Simulation summary

| Compound | Space group | System | Theory | Result | measured |
|---|---|---|---|---|---|
| monoclinic Ag4CuInSn2 | Pm, No. 6 | (010)-plane biaxial strain: -3% | TPSS | theoretical band gap 0.0 eV | - |
| monoclinic BaCoPO5 | C2, No. 5 | - | PBE+U | lattice constant a 12.90 Å; lattice constant b 7.515 Å; lattice constant c 7.387 Å; β of the conventional cell 90.10 ° | - |
| rhombohedral KAuC2N2 | R-3, No. 148 | - | SevenNet-0 (machine-learned potential) | energy of formation -0.2 eV per atom | - |
| tetragonal LuNaSSe | I4_1md, No. 109 | under uniaxial strain of +1.5% in the [110] direction | PBE | lowest optical phonon at the zone centre (negative if imaginary) 49.12 cm⁻¹; mean electronic relative permittivity 6.081; long-wavelength refractive index (mean over directions) 2.466 | - |
| monoclinic Y2TaNbO8 | P2, No. 3 | - | r²SCAN | hole mass (harmonic mean over directions) 1.821 m_e | - |
| cubic cesium lead tribromide | - | (001)-plane biaxial strain: +0.75% | LDA | theoretical smallest direct gap 1.194 eV | - |
| WZ aluminium arsenide | - | (0001)-plane biaxial strain: -1.5% | PBE | volume 23 Å³ per atom | unstrained AlAs (F-43m): volume 22.67 Å³/atom (diffraction) |
| TiIrO4 | Cmmm | +1% uniaxial strain along [001] | TPSS | density of states within about 0.2 eV of the Fermi level 0.370 states/eV per atom | - |
| Co3SeSn2S | R3m | - | PBE | net moment 0.1 μB per atom | - |
| cubic SnSiO3 | Pm-3m, No. 221 | - | revPBE | lowest optical phonon at the zone centre (negative if imaginary) 83.66 cm⁻¹ | - |
| HgIn | R-3m | - | PBE | volume 27 Å³ per atom | volume 24.34 Å³/atom (diffraction) |
| fluorite CdF2 | Fm-3m | - | LDA+U | volume 13 Å³ per atom | volume 13.03 Å³/atom (diffraction) |